Calculated properties

| Compound | Method | Remark | Result | measured |
|---|---|---|---|---|
| griceite (LiF) | PBEsol | without LO-TO splitting | top zone-centre optical mode 300 cm⁻¹ | highest zone-centre phonon 305.2 cm⁻¹ |
| CdI2-type TiCl2 | BLYP | it relaxed far from the starting structure | spin magnetic moment μ_S on the titanium atom 1.36 μ_B | - |
| cubic Ba2YTaO6 | HSE06 | - | electronic dielectric constant 4.05 | - |
| B20 FeSi | rVV10 | - | bulk elastic modulus 212 GPa | bulk modulus 184.7 GPa (B20, powder, 300 K, X-ray diffraction in diamond anvil cell) |